Calculated properties

Task: estimate the r²SCAN+rVV10 result for Ni2In-type BaF₂.
Answer: calculated band gap 6.54 eV
When BaF2 (Fm-3m) is measured, the band gap is 10.6 eV (probably a direct gap, at 298 K, by two-photon absorption).

Q: What does r²SCAN give for Y₇Fe₁₄Co₈C (yttrium iron cobalt carbide) (Fm3̄m)?
A: The density is 6.74 g/cm³, the energy above competing phases is 82 meV/atom, the cohesive energy is 4.74 eV/atom and the states at Fermi level is 0.61 per eV per atom.